{"formula": "β-K2SO4-type Tl₂SeO₄", "xc": "revPBE", "remark": "it relaxed far from the starting structure", "lattice constant a [Å]": 8.119, "lattice constant b [Å]": 6.094, "lattice constant c [Å]": 17.865, "experiment": "a = 7.939, b = 6.084, c = 10.965 Å (diffraction, on the paper's own axes)"}
{"formula": "ThCr2Si2-type BaPd₂As₂", "sg": "I4/mmm, tetragonal", "xc": "HSE06+D3", "lattice constant a [Å]": 4.410, "lattice constant c [Å]": 10.126, "experiment": "a = 4.486, c = 10.315 Å (high-temperature form, ThCr2Si2 type)"}
{"formula": "Rb₂In₂(Te₄O₁₀)(TeO₃)₂", "sg": "P1̄, triclinic", "xc": "revPBE", "lattice constant a [Å]": 5.925, "lattice constant b [Å]": 8.053, "lattice constant c [Å]": 11.485, "cell angle α [degrees]": 79.42, "cell angle β [degrees]": 89.78, "cell angle γ [degrees]": 73.23}
{"formula": "Lu₅Ge₃", "sg": "P6₃/mcm, hexagonal", "xc": "BLYP", "lattice constant a [Å]": 8.372, "lattice constant c [Å]": 6.344, "experiment": "a = 8.24, c = 6.17 Å (hexagonal)"}
{"formula": "CsSc(SeO₃)₂", "sg": "Pnma, orthorhombic", "xc": "PBE0", "lattice constant a [Å]": 17.879, "lattice constant b [Å]": 5.621, "lattice constant c [Å]": 7.130, "experiment": "a = 17.48, b = 5.604, c = 6.992 Å (298 K, diffraction, on the paper's own axes)"}
{"formula": "Pb₂V₂O₅(SeO₃)₂", "sg": "P1̄, triclinic", "xc": "RPBE", "remark": "it relaxed far from the starting structure", "lattice constant a [Å]": 8.964, "lattice constant b [Å]": 7.680, "lattice constant c [Å]": 10.919, "cell angle α [degrees]": 91.49, "cell angle β [degrees]": 98.99, "cell angle γ [degrees]": 102.81}
{"formula": "FeSO₄", "sg": "Pnma, orthorhombic", "xc": "vdW-DF3-opt2", "lattice constant a [Å]": 8.732, "lattice constant b [Å]": 6.732, "lattice constant c [Å]": 4.801, "experiment": "a = 8.704, b = 6.801, c = 4.787 Å (293 K, diffraction, on the paper's own axes)"}
{"formula": "Mn₃Si", "sg": "Fm3̄m, cubic", "xc": "r²SCAN", "lattice constant a [Å]": 5.652, "experiment": "a = 5.72 Å (D0_3)"}
{"formula": "rock-salt LaSe", "sg": "Fm3̄m, cubic", "xc": "GGA-PBE", "lattice constant a [Å]": 6.106, "experiment": "a = 6.067 Å (fcc)"}
{"formula": "Ca₁₀Ge₁₆B₆O₅₁", "sg": "Pba2, orthorhombic", "xc": "r²SCAN0", "lattice constant a [Å]": 15.035, "lattice constant b [Å]": 26.240, "lattice constant c [Å]": 4.693}
{"formula": "terbium iron garnet (Tb₃Fe₅O₁₂)", "xc": "PBE+U", "lattice constant a [Å]": 12.526, "experiment": "a = 12.436 Å (garnet, 298 K)"}
{"formula": "demicheleite-(Br) (BiSBr)", "xc": "HSEsol", "lattice constant a [Å]": 8.121, "lattice constant b [Å]": 4.018, "lattice constant c [Å]": 9.983, "experiment": "a = 8.155, b = 4.064, c = 9.86 Å (powder X-ray diffraction, on the paper's own axes)"}
{"formula": "CdSb-type ZnAs", "xc": "r²SCAN+D3", "lattice constant a [Å]": 5.634, "lattice constant b [Å]": 7.196, "lattice constant c [Å]": 7.509, "experiment": "a = 5.673, b = 7.275, c = 7.557 Å (300 K, diffraction, on the paper's own axes)"}
{"formula": "Cs₂HgSn₃S₈", "sg": "P2₁2₁2₁, orthorhombic", "xc": "r²SCAN0", "lattice constant a [Å]": 7.763, "lattice constant b [Å]": 12.788, "lattice constant c [Å]": 18.037, "experiment": "a = 7.667, b = 12.341, c = 17.901 Å (293 K, diffraction, on the paper's own axes)"}
{"formula": "hexagonal ReB₂", "xc": "revTPSS", "lattice constant a [Å]": 2.883, "lattice constant c [Å]": 7.468, "experiment": "a = 2.9, c = 7.478 Å (hexagonal, powder)"}
{"formula": "AgI", "sg": "F-43m", "xc": "BLYP", "lattice constant a [Å]": 6.817, "experiment": "a = 6.502 Å (sphalerite)"}
{"formula": "PbSiO3", "sg": "P2/c", "xc": "optB86b-vdW", "lattice constant a [Å]": 11.218, "lattice constant b [Å]": 7.052, "lattice constant c [Å]": 13.009, "cell angle β [degrees]": 119.45, "experiment": "a = 11.195, b = 7.037 Å (single crystal, single-crystal X-ray diffraction, on the paper's own axes)"}
{"formula": "alpha-CaSiN₂", "xc": "B3LYP", "lattice constant a [Å]": 5.180, "lattice constant b [Å]": 10.299, "lattice constant c [Å]": 14.782, "experiment": "a = 5.123, b = 10.207, c = 14.823 Å (150 K, diffraction, on the paper's own axes)"}
{"formula": "beta-NiS", "xc": "optB86b-vdW", "lattice constant a [Å]": 9.509, "lattice constant c [Å]": 3.133, "experiment": "a = 9.607, c = 3.143 Å (millerite, single crystal, natural crystal, about 1.6% Fe and 0.4% Co on Ni site, single-crystal X-ray diffraction)"}
{"formula": "C15 YAl₂", "xc": "RPBE", "lattice constant a [Å]": 7.937, "experiment": "a = 7.864 Å (X-ray diffraction)"}
{"formula": "Heusler Co₂MnSi", "xc": "r²SCAN", "lattice constant a [Å]": 5.584, "experiment": "a = 5.645 Å (Heusler)"}
{"formula": "Y₅Sn₃", "sg": "P6₃/mcm, hexagonal", "xc": "GGA-PBEsol", "lattice constant a [Å]": 8.866, "lattice constant c [Å]": 6.479, "experiment": "a = 8.902, c = 6.536 Å (precipitate in Ti alloy)"}
{"formula": "monoclinic TlGaSe₂", "xc": "r²SCAN-L", "lattice constant a [Å]": 10.892, "lattice constant b [Å]": 10.881, "lattice constant c [Å]": 15.934, "cell angle β [degrees]": 99.77, "experiment": "a = 10.772, b = 10.771, c = 15.636 Å (monoclinic layered, literature crystal structure, on the paper's own axes)"}
{"formula": "layered perovskite Sr2RuO4", "sg": "I4/mmm", "xc": "revPBE", "lattice constant a [Å]": 3.915, "lattice constant c [Å]": 12.973, "experiment": "a = 3.864, c = 12.73 Å (100 K, synchrotron powder XRD)"}
{"formula": "hexagonal FeGe", "xc": "r²SCAN", "lattice constant a [Å]": 4.986, "lattice constant c [Å]": 4.087, "experiment": "a = 5.002, c = 4.055 Å"}
{"formula": "Pr3Ga3Ge2O10S3", "sg": "P-62c", "xc": "vdW-DF2", "lattice constant a [Å]": 10.389, "lattice constant c [Å]": 7.583}
{"formula": "Ca3Cr2Si3O12", "sg": "Ia-3d", "xc": "r²SCAN+rVV10", "lattice constant a [Å]": 11.969, "experiment": "a = 11.988 Å (garnet)"}
{"formula": "orthorhombic SiP", "sg": "Cmc2₁, orthorhombic", "xc": "BEEF-vdW", "lattice constant a [Å]": 3.533, "lattice constant b [Å]": 20.599, "lattice constant c [Å]": 14.762, "experiment": "a = 3.526, b = 20.563, c = 13.666 Å (293 K, diffraction, on the paper's own axes)"}
{"formula": "rock-salt UO", "xc": "HSEsol", "lattice constant a [Å]": 4.839, "experiment": "a = 4.92 Å (NaCl type, 298 K)"}
{"formula": "InBr", "sg": "Cmcm, orthorhombic", "xc": "HSEsol", "lattice constant a [Å]": 4.476, "lattice constant b [Å]": 12.175, "lattice constant c [Å]": 4.548, "experiment": "a = 4.46, b = 12.39, c = 4.73 Å (diffraction, on the paper's own axes)"}
{"formula": "akimotoite (MgSiO₃)", "xc": "rVV10", "lattice constant a [Å]": 4.799, "lattice constant c [Å]": 13.700, "experiment": "a = 4.729, c = 13.561 Å (single crystal, single-crystal X-ray diffraction)"}
{"formula": "mullite-type Bi₂Ga₄O₉", "xc": "AM05", "lattice constant a [Å]": 7.957, "lattice constant b [Å]": 8.368, "lattice constant c [Å]": 5.937, "experiment": "a = 7.46, b = 8.058, c = 5.747 Å (293 K, diffraction, on the paper's own axes)"}